| formula | space group | system | expt. | theory | remark | result |
|---|---|---|---|---|---|---|
| cubic Au3Zn | Pm-3m | - | - | r2SCAN meta-GGA | without LO-TO splitting | highest phonon wavenumber at q = 0 (without LO–TO splitting) 144 cm-1 |
| Ag3VTe4 | P-43m | - | - | AM05 | - | hole eff. mass (directional harmonic avg.) 0.440 mₑ; shear modulus (VRH average) 9.11 GPa; Hill-averaged Young's modulus 23.83 GPa; elastic constant C11 36.77 GPa; elastic constant C12 12.58 GPa |
| trigonal Pt2ZrS2Se4 | P3m1 | - | - | r²SCAN+D3(BJ)+SOC | - | volume 22 Å^3/atom |
| rhombohedral ZrNbCN | R3m | on the lattice of VZrCN | - | MS1 | - | DOS within ~0.2 eV of EF 0.291 states/eV per atom; avg. Fermi velocity vF 7.564 10⁵ m/s |
| monoclinic ordered In0.5Al0.5S | Cm | - | - | DFT-LDA | - | lowest ω_opt(Γ) (< 0 if imaginary) 33.73 cm-1 |
| rhombohedral Cr2NbC2 | R-3m | +0.75% uniaxial strain along [1-100] | - | DFT (PBEsol) | - | DOS within ~0.2 eV of EF 0.915 states/eV per atom; total energy per atom referenced to zero strain 0.727 meV per atom; uniaxial normal stress (compression negative) 2.849 GPa |
| hexagonal HfSiO4 | P6_3mc | - | HfSiO4 (I41/amd): volume 10.73 Å³/atom (diffraction) | optPBE-vdW | - | volume 23 Å^3/atom |
| tetragonal InAuPt2 | P4/mmm | - | - | PET-OMat-S (machine-learned potential) | - | heat of formation -0.3 eV atom⁻¹ |